Simulation summary

Task: estimate the PBE result for CsSb2Se6 (space group Fd-3m, No. 227) (4.5 GPa).
Answer: theoretical band gap Eg 0.00 eV

Task: estimate the LDA result for AlInScN3 (space group C2/m, No. 12).
Answer: theoretical band gap Eg 2.13 eV

Task: estimate the PBEsol result for Zn3MgO4 (space group Amm2, No. 38) (uniaxial [001] strain of +2.25%).
Answer: theoretical band gap Eg 1.13 eV
As measured, Zn3MgO4 (alloy, P63mc) has a band gap of 3.83 eV (film, optical absorption).

Task: estimate the HSE06@PBE result for thortveitite-type In2Ge2O7 (space group C2/m) (at 5 GPa).
Answer: theoretical band gap Eg 3.75 eV
Experimentally, In2Ge2O7 (C2/m) at ambient pressure has a band gap of 4.43 eV.

Q: What does WC give for NbNiSi4 (space group F222)?
A: The theoretical band gap Eg is 0.00 eV.

Q: What does HSE06 give for MnSe (manganese(II) selenide) (space group Fm-3m, No. 225)?
A: The theoretical band gap Eg is 0.00 eV.
In experiments on MnSe (NaCl type, Fm-3m), the band gap is 2.5 eV.

Task: estimate the HSE06 result for MnCd3Se4 (space group Pmm2, No. 25).
Answer: theoretical band gap Eg 1.79 eV

Q: What does r2SCAN+D3(BJ) give for Zn2PCl (space group P-6m2)?
A: The theoretical band gap Eg is 0.00 eV.

Task: estimate the revPBE result for Zr4CuLiSb6 (space group I-42m, No. 121).
Answer: theoretical band gap Eg 0.00 eV

Q: What does PBE+D3 give for Sb2TeSe (space group P3m1, No. 156) (remark: doubtful: the gap is so narrow that the bands may be crossed or inverted)?
A: The theoretical band gap Eg is 0.05 eV.

Task: estimate the RPBE result for Na3OI (space group Pm-3m) (-1.2% biaxial strain in the (001) plane).
Answer: theoretical band gap Eg 1.96 eV

Task: estimate the GLLB-SC result for RuTiO3 (space group R3c, No. 161) (5 GPa).
Answer: theoretical band gap Eg 1.20 eV

Q: What does AM05 give for BiInS2 (space group P-6m2, No. 187) (3 GPa)?
A: The theoretical band gap Eg is 0.00 eV.

Task: estimate the HSE06@PBE result for AlGa5P4As2 (space group Cm, No. 8) (ε_biax = -4.5% in the (100) plane, all other strains zero).
Answer: theoretical band gap Eg 1.69 eV

Q: What does PBEsol give for Pb2TiBiO6 (space group Fm-3m)?
A: The theoretical band gap Eg is 0.00 eV.

Q: What does AM05 give for Ni2Y2SiTe (space group R3m, No. 160) (-2% isotropic strain within the (0001) plane)?
A: The theoretical band gap Eg is 0.35 eV.

Q: What does HSE06 give for AlGa2In3P6 (space group P3m1, No. 156)?
A: The theoretical band gap Eg is 1.57 eV.

Q: What does GFN1-xTB (tight binding) give for a sheet of SnTi3Se8 (-2% equibiaxial in-plane strain)?
A: The theoretical band gap Eg is 0.00 eV.

Q: What does HSE06 give for hexagonal indium(III) nitride?
A: The theoretical band gap Eg is 0.55 eV.
Experiment gives InN (P63mc) a band gap of 0.69 eV (wurtzite, 0 K).

Task: estimate the LDA result for Sn3GeTe8 (space group P2/m).
Answer: theoretical band gap Eg 0.00 eV

Task: estimate the PBE+D3(BJ) result for Mo4Te3S5 (space group Cm, No. 8) (-0.5% isotropic strain within the (100) plane).
Answer: theoretical band gap Eg 0.53 eV

Task: estimate the HSE06 result for BaPbAsI (space group Pmm2).
Answer: theoretical band gap Eg 0.52 eV

Q: What does PBEsol give for Ba2AlTaO6 (space group Fm-3m) (started as Fm-3m)?
A: The theoretical band gap Eg is 3.65 eV.

Q: What does r2SCAN give for NaBaP6 (space group Cm, No. 8)?
A: The theoretical band gap Eg is 0.00 eV.